{"compound": "Pb2ZnSe3", "space_group": "I4/mmm", "method": "DFT (LDA)", "remark": "doubtful", "mean density of states in a window of roughly ±0.2 eV centred on E_F [states/eV per atom]": 0.061}
{"compound": "zinc-blende boron monophosphide", "space_group": "F-43m", "method": "HSE06@PBE", "calculated E_gap [eV]": 1.99, "expt.": "band gap 2.1 eV"}
{"compound": "Hf3NbO8", "space_group": "P-4m2", "method": "revPBE", "remark": "doubtful", "mean density of states in a window of roughly ±0.4 eV centred on E_F [states/eV per atom]": 0.261}
{"compound": "NbWSSe3", "space_group": "P3m1", "method": "r²SCAN+rVV10", "mean density of states in a window of roughly ±0.4 eV centred on E_F [states/eV per atom]": 0.394}
{"compound": "MnFeTi2O6", "space_group": "R3", "method": "DFT-r2SCAN", "remark": "not the ground state", "net magnetization [μ_B/atom]": 0.90}
{"compound": "ordered NbVGe0.5Si0.5", "space_group": "P4mm", "method": "SevenNet-l3i5 (machine-learned potential)", "average volume per atom [A^3/atom]": 15.2}
{"compound": "cubic perovskite lead metastannate", "method": "PBE0@PBE", "calculated minimum direct band gap [eV]": 4.538, "expt.": "PbSnO3 (Fd-3m): band gap 2.8 eV (powder, UV-vis diffuse reflectance)"}
{"compound": "Cd2Zn2PbGeO8", "space_group": "Pmm2", "method": "DFT-PBE", "average volume per atom [A^3/atom]": 13.1}
{"compound": "NaFeN", "space_group": "P63mc", "system": "(10-10)-plane biaxial strain: -0.5%", "method": "PET-OMat-S+D3(BJ) (machine-learned potential)", "remark": "without LO-TO splitting", "top zone-centre optical mode [cm^-1]": 638}
{"compound": "ordered In0.75Ga0.25Se", "system": "two-dimensional crystal, uniaxial strain of +4.8% in the sheet plane, transverse to the shortest primitive vector", "method": "HSE06@PBE", "calculated E_gap [eV]": 1.72}
{"compound": "TiNiGa", "space_group": "P-62m", "method": "DFT-PBEsol", "mean density of states in a window of roughly ±0.2 eV centred on E_F [states/eV per atom]": 0.603}
{"compound": "ordered Cd0.5Zn0.5S0.5Se0.5", "space_group": "Cm", "system": "(010)-plane biaxial strain: +1.5%", "method": "HSE06@PBE", "calculated E_gap [eV]": 1.73, "expt.": "Cd0.5Zn0.5S0.5Se0.5 (wurtzite, P63mc): band gap 2.43 eV (film, 300 K, optical transmission)"}
{"compound": "ordered Ba0.5Sr0.5TiO3", "space_group": "Fm-3m", "system": "-1.5% [111] uniaxial strain", "method": "CHGNet 0.3.0 (machine-learned potential)", "average volume per atom [A^3/atom]": 12.6}
{"compound": "HfZr3S8", "space_group": "Pm", "method": "DFT-PBE", "formation enthalpy [eV atom⁻¹]": -1.58}
{"compound": "PbSrTi2O6", "space_group": "P4/mmm", "method": "revPBE", "calculated minimum direct band gap [eV]": 1.681}
{"compound": "ordered In0.5Al0.5O", "space_group": "R-3m", "method": "optB88-vdW", "mean density of states in a window of roughly ±0.2 eV centred on E_F [states/eV per atom]": 0.110}
{"compound": "cubic aluminium nitride", "space_group": "F-43m", "method": "DFT (LDA)", "calculated minimum direct band gap [eV]": 3.943, "expt.": "AlN (F-43m): smallest direct gap 5.93 eV (film, spectroscopic ellipsometry)"}
{"compound": "MoVSe4", "space_group": "P-6m2", "method": "DFT (LDA)", "remark": "doubtful: it includes the strain energy of another functional's geometry", "formation enthalpy [eV atom⁻¹]": -0.71}
{"compound": "ordered Zn0.5Cd0.5Te", "space_group": "P3m1", "method": "GLLB-SC", "calculated minimum direct band gap [eV]": 1.236}
{"compound": "ordered Mo0.25W0.75S1.5Se0.5", "space_group": "Cm", "system": "-1.6% [001] uniaxial strain", "method": "GFN1-xTB (tight binding)", "remark": "doubtful", "m_e* [m₀]": 0.90}
{"compound": "SrMgAgN", "space_group": "F-43m", "method": "DFT-PBEsol", "average volume per atom [A^3/atom]": 18.6}
{"compound": "CuInPI", "space_group": "I212121", "system": "shear strain of +4.5% between the [010] and [001] directions", "method": "revPBE", "strain-induced change in total energy [meV per atom]": 2.026, "shear component of the stress tensor [GPa]": 0.508}
{"compound": "BaSnZr2O6", "space_group": "P4/mmm", "system": "pressure: 4 GPa", "method": "PBE0@PBE", "calculated E_gap [eV]": 5.02}
{"compound": "cuprite dicopper oxide", "method": "DFT-PBEsol", "bulk modulus B [GPa]": 134, "expt.": "bulk modulus 105.7 GPa (Cu2O type, 293 K, adiabatic, Hill average from single-crystal elastic constants, ultrasonic pulse)"}
{"compound": "Pt7Ni", "space_group": "P2/m", "system": "(001)-plane biaxial strain: +2%", "method": "MEAM (force field)", "strain-induced change in total energy [meV per atom]": 11.63, "average in-plane stress (σ_xx + σ_yy)/2 (tensile > 0) [GPa]": 6.126}
{"compound": "stishovite (SiO2)", "space_group": "P42/mnm", "method": "PET-MAD-S 1.6 (machine-learned potential)", "average volume per atom [A^3/atom]": 7.8, "expt.": "volume 7.76 Å³/atom (diffraction)"}
{"compound": "alpha-ferric fluoride", "method": "DFT-PBE", "highest spin magnetic moment among all atomic sites [μ_B]": 3.817, "expt.": "ordered moment 4.45 μB (rhombohedral, for Fe, neutron diffraction)"}
{"compound": "MgLaYO4", "space_group": "I4mm", "method": "HSE06@PBE", "calculated minimum direct band gap [eV]": 4.669}
{"compound": "AgCd2CCl", "space_group": "P4/mmm", "method": "DFT-PBE", "lowest ω_opt(Γ) (< 0 if imaginary) [cm^-1]": -71.72}
{"compound": "RuMn", "space_group": "Cmmm", "method": "optB88-vdW", "remark": "not the ground state", "net magnetization [μ_B/atom]": 1.52}
{"compound": "HfSnS2Se2", "system": "two-dimensional crystal, strained +1.6% along both in-plane axes", "method": "PW91", "mean density of states in a window of roughly ±0.2 eV centred on E_F [states/eV per atom]": 0.105}
{"compound": "ZrNbN2", "space_group": "P4/mmm", "system": "+1.5% [100] uniaxial strain, lateral dimensions fixed", "method": "PET-MAD-S 1.6 (machine-learned potential)", "strain-induced change in total energy [meV per atom]": 2.922, "uniaxial tensile stress (negative in compression) [GPa]": 5.293}